Calculated properties

α-GaLiO2 (R-3m)
functional: DFT-PBEsol
orientationally averaged electronic relative permittivity εr,∞: 3.735
orientationally averaged refractive index in the long-wavelength limit: 1.933
ne − no: -0.156
experiment: GaLiO2 (Pna21): electronic permittivity 2.9 (along b, spectroscopic ellipsometry), refractive index 1.6955 (single crystal, at 2600 nm, least principal value)

CdCuCsSeS (C2/m)
functional: DFT-PBEsol
orientationally averaged electronic relative permittivity εr,∞: 5.432
orientationally averaged refractive index in the long-wavelength limit: 2.331

FeMgCs2H6 (P-3m1)
functional: SG4
orientationally averaged electronic relative permittivity εr,∞: 3.862
orientationally averaged refractive index in the long-wavelength limit: 1.965

Cs2IBr3F2 (I4mm)
functional: DFT-PBEsol
orientationally averaged electronic relative permittivity εr,∞: 3.324
orientationally averaged refractive index in the long-wavelength limit: 1.823

ZrHfBa2F12 (C222)
functional: DFT-PBEsol
orientationally averaged electronic relative permittivity εr,∞: 2.576
orientationally averaged refractive index in the long-wavelength limit: 1.605

Ag2SrBaSb2Se6 (Pm)
functional: DFT-PBEsol
remark: doubtful
orientationally averaged electronic relative permittivity εr,∞: 11.37
orientationally averaged refractive index in the long-wavelength limit: 3.373

Cu2HPS4 (P1)
functional: DFT-PBEsol
orientationally averaged electronic relative permittivity εr,∞: 8.787
orientationally averaged refractive index in the long-wavelength limit: 2.964

HgTl2Se2 (Pbam)
functional: DFT-PBEsol
remark: doubtful
orientationally averaged electronic relative permittivity εr,∞: 13.62
orientationally averaged refractive index in the long-wavelength limit: 3.691

V2Ag2MgBaO8 (P-3)
functional: SOGGA
orientationally averaged electronic relative permittivity εr,∞: 4.632
orientationally averaged refractive index in the long-wavelength limit: 2.152

Zn2Cd2S3Se (Cm)
functional: DFT-PBEsol
remark: doubtful
orientationally averaged electronic relative permittivity εr,∞: 6.475
orientationally averaged refractive index in the long-wavelength limit: 2.545

BiLuO4 (I41/a)
functional: DFT-PBEsol
remark: doubtful
orientationally averaged electronic relative permittivity εr,∞: 7.806
orientationally averaged refractive index in the long-wavelength limit: 2.794

V2Zn2MgO8 (C2/m)
functional: r2SCAN+D3(BJ)-ATM
orientationally averaged electronic relative permittivity εr,∞: 4.133
orientationally averaged refractive index in the long-wavelength limit: 2.033

ThZr2O6 (C2/m)
functional: r2SCAN+D3(BJ)-ATM
orientationally averaged electronic relative permittivity εr,∞: 4.165
orientationally averaged refractive index in the long-wavelength limit: 2.041

CsHBr2 (I4/mcm)
functional: DFT-PBEsol
orientationally averaged electronic relative permittivity εr,∞: 2.878
orientationally averaged refractive index in the long-wavelength limit: 1.697
ne − no: -0.151

Tl2RbF7 (Cmmm)
functional: DFT-PBEsol
orientationally averaged electronic relative permittivity εr,∞: 2.914
orientationally averaged refractive index in the long-wavelength limit: 1.707

GaAl2Li3O6 (Cm)
functional: DFT (r2SCAN)
orientationally averaged electronic relative permittivity εr,∞: 3.026
orientationally averaged refractive index in the long-wavelength limit: 1.740

PbMg2SiP4 (I-4)
functional: DFT-PBEsol
remark: doubtful
orientationally averaged electronic relative permittivity εr,∞: 10.98
orientationally averaged refractive index in the long-wavelength limit: 3.314

Lu2S2Te (Immm)
functional: SG4
orientationally averaged electronic relative permittivity εr,∞: 7.342
orientationally averaged refractive index in the long-wavelength limit: 2.710

HgAlGaSe2 (C2/m)
functional: DFT (r2SCAN)
orientationally averaged electronic relative permittivity εr,∞: 6.359
orientationally averaged refractive index in the long-wavelength limit: 2.522

BiCs4SbO5 (Cm)
functional: DFT-PBEsol
orientationally averaged electronic relative permittivity εr,∞: 3.503
orientationally averaged refractive index in the long-wavelength limit: 1.871

Al3In2P2As3 (Imm2)
functional: DFT-PBEsol
remark: doubtful
orientationally averaged electronic relative permittivity εr,∞: 10.64
orientationally averaged refractive index in the long-wavelength limit: 3.262

RbSnSe2S (P-1)
functional: DFT-PBEsol
orientationally averaged electronic relative permittivity εr,∞: 6.226
orientationally averaged refractive index in the long-wavelength limit: 2.495

LaAt3 (Cmcm)
functional: GAM
remark: doubtful
orientationally averaged electronic relative permittivity εr,∞: 7.044
orientationally averaged refractive index in the long-wavelength limit: 2.654

Rb5CuBiSb (R3m)
functional: DFT-PBEsol
remark: doubtful
orientationally averaged electronic relative permittivity εr,∞: 7.391
orientationally averaged refractive index in the long-wavelength limit: 2.719

CaPb3Ge2O8 (C2)
functional: DFT (r2SCAN)
orientationally averaged electronic relative permittivity εr,∞: 4.588
orientationally averaged refractive index in the long-wavelength limit: 2.142

TiHfSiGeO8 (Imm2)
functional: DFT-PBEsol
orientationally averaged electronic relative permittivity εr,∞: 5.253
orientationally averaged refractive index in the long-wavelength limit: 2.292

Cu2SiO3 (Cmc21)
functional: GAM
orientationally averaged electronic relative permittivity εr,∞: 3.839
orientationally averaged refractive index in the long-wavelength limit: 1.959

Au3LiNa2C6 (R32)
functional: DFT-PBEsol
orientationally averaged electronic relative permittivity εr,∞: 4.681
orientationally averaged refractive index in the long-wavelength limit: 2.164

ZnSrC2O6 (R-3)
functional: r2SCAN+D3(BJ)-ATM
orientationally averaged electronic relative permittivity εr,∞: 2.852
orientationally averaged refractive index in the long-wavelength limit: 1.689

Li3NaH12Si8O24 (P1)
functional: DFT-PBEsol
remark: doubtful: the cell isn't fully relaxed
orientationally averaged electronic relative permittivity εr,∞: 2.470
orientationally averaged refractive index in the long-wavelength limit: 1.572

Al2CaBa2P4 (C2/m)
functional: r2SCAN+D4
remark: doubtful
orientationally averaged electronic relative permittivity εr,∞: 8.092
orientationally averaged refractive index in the long-wavelength limit: 2.845

alpha-USrO4
functional: DFT (r2SCAN)
orientationally averaged electronic relative permittivity εr,∞: 5.635
orientationally averaged refractive index in the long-wavelength limit: 2.374
ne − no: -0.372